First-principles data

cubic HfO₂ by revPBE (remark: doubtful: it includes the strain energy of another functional's geometry) => energy relative to the P21/c phase 89.75 meV per atom
ordered Zr₀.₈Hf₀.₂O₂ [R-3m], +2% (0001) biaxial strain, out-of-plane dimension fixed by HSEsol => calculated energy gap 4.9 eV
cubic perovskite KMgF3 [Pm-3m], +1.2% biaxial strain in the (001) plane by GGA-PBE (remark: without LO-TO splitting) => top zone-centre optical mode 450 1/cm; vs measured: unstrained KMgF3 (Pm-3m): highest zone-centre phonon = 456.7 cm⁻¹ (single crystal, infrared reflectivity at room temperature)
NiFeO₂ [C2/m], +2% (100) biaxial strain, out-of-plane dimension fixed by GGA-PBE => magnetic moment 0.0 Bohr magnetons per atom
Pd₃TiSi₃Ge [Pm] by GGA-PBEsol (remark: doubtful: it includes the strain energy of another functional's geometry) => ΔE_f -0.5 eV per atom
rocksalt ZrC [Fm-3m], P = 20 GPa by GGA-PBEsol => density of states N(E) averaged over approximately E_F ± 0.2 eV 0.146 states/eV per atom, isotropically averaged Drude plasma energy 3.363 eV, direction-averaged ρλ 28.39 10⁻¹⁶ Ω m²
VPb₃O₅ [I4/mcm] by SevenNet-l3i5 (machine-learned potential) (remark: doubtful: it relaxed to a cell whose proportions differ from the given one's by over 8%) => V/N 16 Å^3/atom
SnSb₂Se₂Te₂ [R-3m] by DFT-LDA => C33 76.60 GPa, C44 43.66 GPa, VRH Poisson's ratio 0.326, polycrystalline longitudinal sound velocity 3.636 km/s, polycrystalline transverse sound velocity 1.849 km/s, Debye temperature from elastic wave velocities 204.7 K
Ge2SeTe [Cm], +2.4% shear strain between [100] and [010] by PBEsol+SOC (remark: doubtful: a label or description may not fit the structure that was computed) => calculated smallest valence-to-conduction band gap at the same k-point 0.519 eV
ZnBa₂S₃ [Pnma], -1.5% (001) biaxial strain, out-of-plane dimension fixed by GGA-PBE => m_h* (harmonic average over directions) 0.709 m_0, elastic strain energy 4.211 meV per atom, average in-plane stress (σ_xx + σ_yy)/2 (tensile > 0) -1.582 GPa
Cd₂PI [P3m1], +1% uniaxial deformation along [11-20] by r²SCAN => calculated smallest valence-to-conduction band gap at the same k-point 0.403 eV
CdZnSn2O6 [R3], R3 order with 54% unlike pairs by MACE-MPA-0 (machine-learned potential) => V/N 13 Å^3/atom
HfNi2Si2 [I4/mmm], -0.8% biaxial strain in the (001) plane by GGA-PBE => out-of-plane strain ε_⊥ for the (001) orientation 0.846 %
Sb₄As₃I₃ [Cm] by r²SCAN (remark: doubtful: it includes the strain energy of another functional's geometry) => ΔE_f -0.1 eV per atom
Ga4PBiSb2 [I-4] by DFT-LDA (remark: without LO-TO splitting) => top zone-centre optical mode 333 1/cm
TiTaS₂Se₂ [P3m1] by PBE+D3(BJ) => ΔE_f -1.1 eV per atom